{"compound": "Au3Pd2In", "space_group": "P-6m2", "method": "GGA-PBEsol", "mass per unit volume [g/cm^3]": 15.13, "mean nearest-neighbour distance [angstrom]": 2.782, "lattice constant a [angstrom]": 2.951, "lattice constant c [angstrom]": 13.37, "mean distance between the palladium site and the 12 closest atoms [angstrom]": 2.862}
{"compound": "ordered Rb0.5Na0.5CdP", "space_group": "P4mm", "method": "PET-MAD-S 1.6 (machine-learned potential)", "shear modulus (VRH average) [GPa]": 14.75, "Young's modulus E in the Hill approximation [GPa]": 37.18, "c11 [GPa]": 68.50, "c12 [GPa]": 11.25, "c13 [GPa]": 15.58, "c33 [GPa]": 28.31}
{"compound": "FeV", "space_group": "Pm-3m", "system": "-3% isotropic strain within the (001) plane", "method": "r2SCAN meta-GGA", "remark": "doubtful", "total magnetic moment per atom [μ_B/atom]": 0.41, "lab value": "unstrained FeV (Pm-3m): saturation moment per atom 0.41 μB (saturation magnetisation)"}
{"compound": "Pb2Te5", "space_group": "C2/m", "method": "WC", "calculated energy gap [eV]": 0.49}
{"compound": "MgLiAgTiSe4", "space_group": "I-4", "method": "PET-MAD-S 1.6 (machine-learned potential)", "c44 [GPa]": 14.28, "maximum zone-centre vibrational frequency of the computational cell [cm⁻¹]": 325.6, "excess enthalpy over a mechanical mixture of I-4 MgAg2TiSe4 and I-4 MgLi2TiSe4 [meV per atom]": -1.359, "ν (Hill average)": 0.377, "speed of sound (longitudinal, polycrystalline) [km s⁻¹]": 3.613, "transverse acoustic velocity v_T in polycrystalline form [km s⁻¹]": 1.605}
{"compound": "ordered Cs0.5Rb0.5K2TeH", "space_group": "I4/mmm", "system": "-4.5% uniaxial strain parallel to [110]", "method": "HSE06+BSE", "589 nm refractive index with excitonic contributions included": 2.365}
{"compound": "YSc2In3N6", "space_group": "P-3m1", "method": "r2SCAN meta-GGA", "formation enthalpy [eV atom⁻¹]": -1.00}
{"compound": "TaPt8", "space_group": "I4/mmm", "method": "GGA-PBEsol", "remark": "without LO-TO splitting", "highest-frequency Γ mode without LO–TO splitting [cm⁻¹]": 180}